Calculations on Cs₃ThCl₇ (space group R-3m, rhombohedral) with r2SCAN+rVV10 yield a formation enthalpy of -2.44 eV per atom.
With r2SCAN+rVV10, we obtain for Cu₂Mn₃Te₄ (space group P-42m, tetragonal) a max. atomic moment of 4.33 Bohr magnetons, a μ_0M of 0.25 T and a ferromagnetic stabilization energy relative to the lowest competing magnetic order of -176 meV per magnetic atom.
Calculations on K₂CuAuCl₆ (space group C2/m, monoclinic) with r2SCAN+rVV10 yield a crystallographic density D_x of 3.53 g/cm^3, an E_hull (compound itself excluded from the hull) of 65 meV per atom and a cohesive energy of the solid of 3.03 eV per atom.
Calculations on Pd₅TlAs (space group P4/mmm, tetragonal) with r²SCAN yield a magnetization M of 0.00 μB per atom.
With HSE06, we obtain for rorisite (CaClF) (space group P4/nmm) a theoretical minimum direct energy gap of 7.27 eV.
With PBE, we obtain for Li2MnAlTe4 (space group I-4) a formation enthalpy of -0.52 eV per atom.
Calculations on Tl₂Te₅ (space group C2/m, monoclinic) with HSE06 yield a theoretical minimum direct energy gap of 0.47 eV.
Calculations on FeRh₄Al₃ (space group Im-3m, cubic) with r²SCAN yield a formation enthalpy of -0.95 eV per atom.
Calculations on Lu(CN₂)Cl (space group Cmmm, orthorhombic) with PBE yield a crystallographic density D_x of 4.23 g/cm^3, an E_hull (compound itself excluded from the hull) of 35 meV per atom and a cohesive energy of the solid of 5.94 eV per atom.
With r²SCAN, we obtain for Pr₃Nb₂N₆ (space group I4/mmm, tetragonal) a formation enthalpy of -1.49 eV per atom.
With r2SCAN+rVV10, we obtain for LiScCl₂ (space group P6₃/mmc, hexagonal) a V/N of 17.1 A^3/atom.
With r2SCAN+rVV10, we obtain for FeOF (space group P31m, trigonal) a crystallographic density D_x of 4.74 g/cm^3, an E_hull (compound itself excluded from the hull) of 45 meV per atom and a cohesive energy of the solid of 4.99 eV per atom. Experiment gives FeOF (rutile, P42/mnm) a density of 4.53 g/cm³ (directly observed density).
With HSE06+D3, we obtain for Cu₃I₂Cl (space group Cc, monoclinic) an E_hull (compound itself excluded from the hull) of 14 meV per atom.
Calculations on K2NaCoF6 (space group Fm-3m) with r2SCAN+rVV10 yield a crystallographic density D_x of 3.49 g/cm^3 and a cohesive energy of the solid of 4.16 eV per atom.
With r2SCAN+D3, we obtain for PBr₂Cl₁₁ (space group C2, monoclinic) a V/N of 31.0 A^3/atom.
With r²SCAN, we obtain for CrSi₂ (space group Fddd, orthorhombic) a modulus of rigidity (G) of 156 GPa and an elastic modulus of 377 GPa. Measurements on CrSi2 (P6222) find a shear modulus of 153.3 GPa (single crystal) and a Young's modulus of 347 GPa.
With r2SCAN+rVV10, we obtain for RbCa₂InBr₆ (space group P2₁/m, monoclinic) a formation enthalpy of -1.95 eV per atom.
Calculations on NaBiTe₂ (space group R-3m, rhombohedral) with r2SCAN+rVV10 yield a V/N of 32.3 A^3/atom.
Calculations on Li₄SrAs₂ (space group R-3m, rhombohedral) with AFQMC on cohesion (with the RPA's size correction) yield a cohesive energy from auxiliary-field quantum Monte Carlo of 3.01 eV per atom and a proportion of the cohesion energy arising from correlation effects of 39 %.
With r²SCAN, we obtain for PrFe₂Si₂ (space group I4/mmm, tetragonal) (spin-restricted) a V/N of 15.9 A^3/atom. Measurements on PrFe2Si2 (I4/mmm) find a volume of 16.21 Å³/atom (diffraction).
With r²SCAN, we obtain for U2O2S (space group P-3m1) a V/N of 17.8 A^3/atom.
With r²SCAN, we obtain for Li₃OsAl₂ (space group P4/nmm, tetragonal) a bulk modulus B of 42 GPa.
With DD-r2SCANH with spin-orbit coupling, we obtain for K₂Zn₆O₇ (space group P4₂/mnm, tetragonal) a theoretical bandgap energy of 3.67 eV.
With PBE+U, we obtain for BaCr₃O₆ (space group C2/m, monoclinic) a formation enthalpy of -2.47 eV per atom.